Computed values

rhombohedral Nb3Ti2Mo2 in R-3m by HSE06 hybrid DFT → calculated band gap 0.00 eV
chalcopyrite copper indium disulfide by N12 → volume 20.8 Å³ per atom; vs measured: volume 21.22 Å³/atom (diffraction)
monoclinic CoPdPt6Ge4 in Pm by HSE06 hybrid DFT → density of states within about 0.4 eV of the Fermi level 0.216 states/eV per atom
Te2As2S, 2D sheet, bilayer, parallel stacking, Te over Te by v2-sregTM → electron affinity 3.95 eV
monoclinic Ba4Cu3Ag3 in P21/m, 2/2 superlattice by PET-OMat-S (machine-learned potential) → bulk modulus 25 GPa
tetragonal Mg2Ag2AsP in P4mm, 3/3 superlattice by r2SCAN meta-GGA → density 5.595 g/cm³, mean distance to the nearest neighbour 2.656 Å, lattice constant a 4.009 Å, lattice constant c 20.51 Å, mean distance from P to its 9 nearest neighbours 2.768 Å, mean distance from As to its 9 nearest neighbours 2.817 Å
Sc6HfZr in P-1, 2 + 2 superlattice by r2SCAN meta-GGA → density 4.616 g/cm³, mean distance to the nearest neighbour 3.142 Å, lattice constant a 6.565 Å, lattice constant b 7.683 Å, lattice constant c 7.739 Å, mean distance from Zr to its 12 nearest neighbours 3.227 Å
K2Na2PoTe in P4/nmm, 2 + 2 superlattice by sX-LDA → median energy of the optical transitions 4.551 eV